Calculated properties

crystal & space group & system & functional & remark & result & experiment \\
\hline
monoclinic PtRhCu$_{10}$ & C2/m & - & LDA & - & formation energy from the elements -0.01 eV/atom & - \\
orthorhombic Ti$_3$Pt$_3$PbSi$_2$ & Imm2 & - & PBEsol & doubtful & m$_e$* 0.68 m0 & - \\
rhombohedral Ba$_2$AgCu & R3m & - & r2SCAN+rVV10+SOC & - & average volume per atom 37.8 Å3/atom & - \\
trigonal Al$_2$NP & P3m1 & - & BEEF-vdW & - & frequency of the lowest Γ-point optical mode (negative values denote imaginary frequencies) 87.03 cm⁻¹ & - \\
trigonal B$_6$NP$_5$ & P3m1 & - & HSE06 & - & calculated min. direct gap 1.863 eV; direction-averaged hole mass m$_h$ (harmonic mean) 0.346 m0 & - \\
tetragonal Ti$_2$GaSb$_3$ & P$\bar{4}$m2 & at the lattice parameters of Zr$_2$GaSb$_3$ & SCAN & - & electronic density of states near the Fermi level (within about 0.2 eV) 0.513 states/eV per atom & - \\
tetragonal YVO$_4$ & I4$_1$/amd & [001], [100] shear strain component = +1.5% & MACE-MPA-0+D3(BJ) (machine-learned potential) & without LO-TO splitting & maximum zone-center phonon frequency (no LO-TO splitting) 881 cm⁻¹ & unstrained YVO4 (I41/amd): highest zone-centre phonon = 891 cm⁻¹ (powder, FT-Raman) \\
cubic MgScIrRh & F$\bar{4}$3m & - & HSE06 & - & formation energy from the elements -0.93 eV/atom & - \\